According to DFT (PBEsol), Mg2PtSi (space group No. 194) has a volume of 16.7 Å^3/atom. In the lab, Mg2PtSi (P63/mmc) shows a volume of 16.73 Å³/atom (diffraction).
At the rSCAN level, LaRe3Si2 (space group No. 191) ((0001) biaxial strain, ε = +3%) (remark: doubtful: the k-mesh, or the interpolation on it, may be too coarse) shows a DOS near E_F (about ±0.2 eV) of 0.827 states/eV per atom.
According to MACE-MPA-0 (machine-learned potential), Zr5C2N3 (space group No. 139) has a volume of 12.6 Å^3/atom.
According to DFT (PBE), Gd3SnC (space group No. 221) (keeping the Gd3AlC lattice) has a net magnetization of 4.29 μB per atom.